First-principles data

Compound, Symmetry, observed, Functional, Result
In2GeSe, I-42d, -, r2SCAN+rVV10, calculated min. direct gap 0.22 eV
Ba3In2O6, I4/mmm, "band gap 2.8 eV (tetragonal, powder)", HSE, calculated min. direct gap 2.89 eV; calculated E_gap with SO coupling 2.14 eV; ρ_calc 6.44 g cm⁻³; ΔE vs. competing phases -7 meV atom⁻¹
Sr3WN4, C2/c, -, HSE, calculated min. direct gap 3.08 eV; calculated E_gap with SO coupling 3.07 eV
Ga4SnSb2Te, I-42m, -, HSE, calculated min. direct gap 0.66 eV; ρ_calc 5.41 g cm⁻³; ΔE vs. competing phases 18 meV atom⁻¹
Cs16Hg7SnI8Br24, Cm, -, HSE, calculated min. direct gap 2.81 eV; calculated E_gap with SO coupling 2.71 eV; ρ_calc 4.15 g cm⁻³; ΔE vs. competing phases 9 meV atom⁻¹
CuAu-ordered Ga2AsP, P-4m2, "Ga2AsP (alloy, F-43m): band gap 2.0 eV (300 K); GaP0.5As0.5 (alloy, F-43m): smallest direct gap 2.04 eV (polycrystal, 1e+17 carriers per cm³, 300 K, electroreflectance)", HSE, calculated min. direct gap 2.00 eV; calculated E_gap with SO coupling 1.79 eV
m-GaTe, -, "band gap 1.66 eV (monoclinic layered, photoluminescence), density 5.44 g/cm³ (monoclinic)", HSE06+D3, calculated min. direct gap 1.57 eV; calculated E_gap with SO coupling 1.46 eV; ρ_calc 5.74 g cm⁻³; ΔE vs. competing phases -67 meV atom⁻¹
RbAlF4, Pmmn, -, HSE, calculated min. direct gap 9.62 eV
Zn3Al2Se6, R3, -, HSE, calculated min. direct gap 2.80 eV; calculated E_gap with SO coupling 2.72 eV; ρ_calc 4.50 g cm⁻³; ΔE vs. competing phases 21 meV atom⁻¹
PtSe, P42/mmc, -, HSE, calculated min. direct gap 1.28 eV
Bi2WO6, Aea2, Bi2WO6 (Pca21): density 9.5 g/cm³, HSE, calculated min. direct gap 3.55 eV; ρ_calc 9.12 g cm⁻³; ΔE vs. competing phases -37 meV atom⁻¹
BiSiTe3, R-3, band gap 0.25 eV (infrared absorption edge), HSE06+D3, calculated min. direct gap 1.07 eV; calculated E_gap with SO coupling 0.17 eV; ρ_calc 6.63 g cm⁻³; ΔE vs. competing phases -39 meV atom⁻¹